Formula & Symmetry & Case & observed & Method & Remark & Result \\
\hline
CrTaC2 & P4/mmm & (110) surface, 8.6 Å film & - & HISS & doubtful & net moment 0.63 μB/atom \\
HfVS$_{4}$ & #164 & Ga at the vanadium position ($\mathrm{Ga_{V}}$), 1 out of 6 & - & SevenNet-0 (machine-learned potential) & doubtful: it includes the strain energy of another functional's geometry & substitution energy 1.10 eV \\
TiAl3-type VPd$_{3}$ & - & Pb at the Pd position ($\mathrm{Pb_{Pd}}$) (site 1 of 2), 1 out of 24 & - & r2SCAN & - & substitution energy 0.21 eV \\
TiSi$_{2}$C$_{3}$ & #44 & - & - & optB86b-vdW & - & mean electron mass 0.39 m_e \\
Ga$_{2}$Al$_{2}$N$_{3}$As & #1 & Ge at the As position (GeAs) (next to 1 Al and 3 Ga), 1 out of 4 & - & HSE12 & - & density of states within about 0.4 eV of the Fermi level 0.032 states/eV per atom \\
IrRh$_{2}$Al$_{3}$ & #123 & neutral Ir-on-Al antisite (IrAl) (next to 8 Rh), 24 atoms per supercell & - & HSE06 & - & density of states within about 0.4 eV of the Fermi level 0.287 states/eV per atom \\
CaZrP$_{2}$O$_{8}$ & #12 & - & - & PBEsol & - & shear modulus (Hill average) 44.84 GPa; Young's modulus (Hill average) 110.1 GPa; Poisson's ratio (Hill average) 0.227; longitudinal speed of sound in a polycrystal 6.135 km/s; transverse speed of sound in a polycrystal 3.644 km/s; elastic Debye temperature 508.8 K \\
CdF2 & P42/mnm & (110) surface, 14.5 Å film & bulk CdF2 (Fm-3m): smallest direct gap = 8.7 eV & HSE06 & - & calculated smallest direct gap 4.474 eV \\
HfPt3Se8 & P-3m1 & neutral Se vacancy (site 4 of 4), 36-atom cell & - & r2SCAN+D3(BJ) & - & density of states within about 0.4 eV of the Fermi level 0.220 states/eV per atom \\
Ta$_{4}$Mo & #87 & (100) face, 14.6 Å slab & - & HSE06 & - & density of states within about 0.2 eV of the Fermi level 0.775 states/eV per atom \\
Au$_{3}$Ag$_{2}$In$_{2}$ & #12 & (100) face, 5.9 Å slab & - & PBEsol & - & work function 4.26 eV \\
LaIrNi2 & R3m & Ag substituting for Ir, 1 in 8 & - & r2SCAN & - & substitution energy 1.30 eV \\
Ba$_{2}$SrZn$_{2}$Ga$_{2}$ & #166 & (11$\bar{2}$0) face, 6.7 Å slab & - & r2SCAN & - & mean distance to the nearest neighbour 2.864 Å; distance between the film's outermost nuclei 4.863 Å; shortest distance between two atoms 2.484 Å \\
InSnVBr$_{6}$ & #149 & S at the Br position ($\mathrm{S_{Br}}$), 1 out of 18 & - & HLE17 & - & net spin moment of the cell 5 μB; largest spin moment on one atom 2.205 μB \\
Li$_{5}$ReN$_{4}$ & #59 & (010) face, 6.7 Å slab & - & PET-OMat-S (machine-learned potential) & - & surface energy 0.87 J/m2 \\
YSc$_{2}$In$_{2}$N$_{5}$ & #139 & (110) face, 7.0 Å slab & - & vdW-DF3-opt2 & doubtful: it includes the strain energy of another functional's geometry & surface energy 1.12 J/m2 \\
niobium monoxide & #221 & F at the O position (FO), 1 out of 12 & - & PBEsol & - & substitution energy 1.88 eV \\
PdSnS & #198 & (001) face, 6.1 Å slab & - & PET-OMAD-S (machine-learned potential) & - & surface energy 0.72 J/m2 \\
Sr$_{2}$TeBr$_{2}$ & #166 & - & - & LDA (VWN) & - & calculated smallest direct gap 2.808 eV \\
LaIrAl$_{2}$ & #160 & - & - & MGGAC & - & density of states within about 0.4 eV of the Fermi level 0.642 states/eV per atom \\
Ti$_{3}$Pt$_{2}$Zn & #51 & Mn at the Ti position (MnTi) (next to 6 Pt, 4 Ti and 2 Zn), 1 out of 12 & - & PBEsol & - & substitution energy 0.88 eV \\
MgBeHg$_{6}$S$_{8}$ & #216 & - & - & r2SCAN & - & hole mass (harmonic mean over directions) 0.298 m_e; energy of mixing from BeHg3S4 and MgHg3S4 in the P-43m structure 15.51 meV/atom \\
tetragonal zircon BiVO4 & I41/amd & As substituting for V, 1 in 6 & - & r2SCAN & - & substitution energy 4.14 eV \\
ilmenite-type calcium stannate & - & Ag at the Ca position (AgCa), 1 out of 8 & - & r2SCAN+D3(BJ) & - & net spin moment of the cell 1 μB; largest spin moment on one atom 0.405 μB \\